Computed values

Calculations on Zn16PdSn15O48 (R3) with r2SCANh yield a ΔH_f of -1.7 eV per atom.
With r²SCAN, we obtain for Ti3O(11-24) (P-31c) a specific surface energy of 2.2 J/m2.
Calculations on Fe-microcline (FeKSi3O8) with r2SCAN+U yield a crystallographic density D_x of 2.70 g/cm³ and a decomposition energy (negative if stable) of -20 meV atom⁻¹. When FeKSi3O8 (P-1) is measured, the density is 2.727 g/cm³ (Fe-microcline, 298 K, X-ray diffraction).
With r2SCAN+rVV10, we obtain for W3TeS5 (Cmc21) a ΔH_f of -0.8 eV per atom.
Calculations on ordered Ge0.75Si0.25O2 (P3_221) with HSE yield a ΔH_f of -2.0 eV per atom.
With r²SCAN, we obtain for Sn2KGe3 (C2/m) a crystallographic density D_x of 5.08 g/cm³, a decomposition energy (negative if stable) of 81 meV atom⁻¹, an atomization energy per atom of 3.22 eV per atom and a density of states at the Fermi energy of 0.21 per eV per atom.
With r²SCAN, we obtain for ordered Sn0.875Ge1.125O3 (R3) a r2SCAN high-frequency relative permittivity of 4.07.
With r²SCAN, we obtain for ordered In0.5Al0.5Cl2(0 1 0) (P2_1/c) a specific surface energy of 0.0 J/m2.
Calculations on 1T-vanadium diselenide (P-3m1) with r2SCAN+rVV10 yield a net spin moment of 0.4 μ_B/atom.
Calculations on Cs2HfI4Cl2 (C2/m) with r2SCAN+rVV10 yield a net spin moment of 0.0 μ_B/atom.
Calculations on a He(i) center in Eu6ClF13 (P2_1/c) with r²SCAN yield a He binding energy (one added atom) of -0.30 eV, a V(host + one He atom) − V(host) of 1.5 Å3 and a M_tot(host cell + one He atom) − M_tot(host cell) of 0.00 μ_B.
With r²SCAN, we obtain for Zn7Ta33 (P2_1/m) a net spin moment of 0.0 μ_B/atom.
Calculations on a (2 1 0)-oriented surface of hafnium diarsenide (HfAs2) (Pnma) with r²SCAN (remark: on (210), with the saddle 0.32 eV below the gas) yield a dissociative adsorption barrier of gas-phase NH3 (r2SCAN) of 0.00 eV.
Calculations on SnCdSr(21-31) (P-62m) with r²SCAN yield a specific surface energy of 0.7 J/m2.
With r²SCAN, we obtain for Ca3N4 (P-1) a net spin moment of 0.0 μ_B/atom.
With HSE, we obtain for CdCaS2 (R-3m) a calculated band gap E_g of 3.5 eV.
Calculations on α-yttrium pyrosilicate (P-1) with r²SCAN yield a modulus of rigidity of 56 GPa and an elastic modulus of 148 GPa. Experiment gives Y2Si2O7 (C2/m) a shear modulus of 65 GPa. Experiment gives Y2Si2O7 (beta (type C), C2/m) a Young's modulus of 188 GPa (ceramic, 300 K, nanoindentation).
Calculations on a F(i) center in Be3Si3B2N8 (Pc) with the study of a defect (r2SCAN, against HSE06's band edges) yield a defect formation energy at mid-gap under the most favorable growth conditions of 5.87 eV and an interstitial incorporation energy of fluorine from its elemental phase, with the Fermi level at the centre of the band gap of 1.57 eV.
Calculations on SnNb8Zr8Sb7 (P4mm) with r²SCAN yield a net spin moment of 0.0 μ_B/atom.
With r²SCAN, we obtain for Pd2FeSc6 (P-62m) a maximum magnetic moment on an individual atom of 2.31 μ_B, a spontaneous magnetization of 0.05 T, an absolute DOS spin polarization at E_F of 15 % and an energy change from FM to the most stable non-FM ordering of 21 meV per magnetic atom.
With HSE, we obtain for chalcopyrite BeSiP2 a calculated minimum direct band gap of 1.87 eV.
Calculations on CsKPbTiO4 (R3) with r²SCAN yield a net spin moment of 0.0 μ_B/atom.
Calculations on KTi9Ta3C8O6 (P31m) with r²SCAN yield a V/N of 13 A^3/atom.
Calculations on Sn3Pb7Au3Pt7Zr4Sc3Th3 (P3m1) with r2SCAN+rVV10 yield a V/N of 23 A^3/atom.